{"formula": "Ca3MgO", "sg": "Pm-3m", "xc": "r²SCAN+rVV10", "volume [Å3/atom]": 24.2}
{"formula": "tetragonal ordered RhIn₀.₅Ga₀.₅", "sg": "P4/mmm", "xc": "PBEsol", "volume [Å3/atom]": 14.8}
{"formula": "rhombohedral Lu₂SI₂", "sg": "R3̄m", "xc": "r2SCAN", "volume [Å3/atom]": 29.0}
{"formula": "orthorhombic LiZnCl₃", "sg": "Cmc2₁", "xc": "HSE06+D3", "volume [Å3/atom]": 21.1}
{"formula": "V5Si3N", "sg": "P63/mcm", "xc": "r2SCAN", "volume [Å3/atom]": 11.8}
{"formula": "monoclinic Pt₅S₄", "sg": "P2₁/c", "xc": "r2SCAN", "volume [Å3/atom]": 16.9}
{"formula": "monoclinic Sc₄Te₄Se", "sg": "C2/m", "xc": "r²SCAN+rVV10", "volume [Å3/atom]": 26.1}
{"formula": "mu-Nb₇Fe₆", "xc": "r2SCAN", "volume [Å3/atom]": 15.0}
{"formula": "tetragonal ordered Hf₀.₈₇₅Zr₀.₁₂₅O₂", "sg": "I4̄m2", "xc": "r²SCAN0", "volume [Å3/atom]": 10.9}
{"formula": "rhombohedral sodium metatantalate", "sg": "R3c", "xc": "r2SCAN", "volume [Å3/atom]": 11.8, "measured": "NaTaO3 (Pnma): volume = 11.74 Å³/atom (diffraction)"}
{"formula": "1T-tantalum carbosulfide", "xc": "vdW-DF3-opt2", "volume [Å3/atom]": 15.9}
{"formula": "rhombohedral LiGe₃SbTe₅", "sg": "R3m", "xc": "r²SCAN+rVV10", "volume [Å3/atom]": 27.4}
{"formula": "orthorhombic dibarium silicate", "xc": "r2SCAN", "volume [Å3/atom]": 16.0, "measured": "volume = 15.84 Å³/atom (diffraction)"}
{"formula": "orthorhombic dicalcium stannate", "sg": "Pbam", "xc": "r²SCAN+rVV10", "volume [Å3/atom]": 12.9, "measured": "volume = 13.02 Å³/atom (diffraction)"}
{"formula": "monoclinic Zn₁₅IrO₁₂S₄", "sg": "Cm", "xc": "r2SCAN", "volume [Å3/atom]": 13.6}
{"formula": "monoclinic MgNi₇Ge₁₂O₃₂", "sg": "Cm", "xc": "r²SCAN+U", "volume [Å3/atom]": 10.2}
{"formula": "orthorhombic La₂Ni₂Ir", "sg": "Immm", "xc": "r²SCAN+rVV10", "volume [Å3/atom]": 19.4}
{"formula": "monoclinic GaTaO₃", "sg": "C2/m", "xc": "HSEsol", "volume [Å3/atom]": 16.7}
{"formula": "monoclinic Ca₈Mn₁₅CoSb₁₆", "sg": "Cm", "xc": "r²SCAN+rVV10", "volume [Å3/atom]": 25.7}
{"formula": "cubic V₃AlH₃", "sg": "Pm3̄n", "xc": "r2SCAN", "volume [Å3/atom]": 8.9}
{"formula": "cubic Ag₃HfTe₄", "sg": "P4̄3m", "xc": "r2SCAN", "volume [Å3/atom]": 33.4}
{"formula": "tetragonal CaCdO₂", "sg": "P4/mmm", "xc": "r²SCAN+rVV10", "volume [Å3/atom]": 13.2}
{"formula": "tetragonal Li₂ZnSnTe₄", "sg": "I4̄2m", "xc": "HSE06+D3", "volume [Å3/atom]": 29.0}
{"formula": "PtZr8Ge7O32", "sg": "C2", "xc": "r2SCAN", "volume [Å3/atom]": 10.6}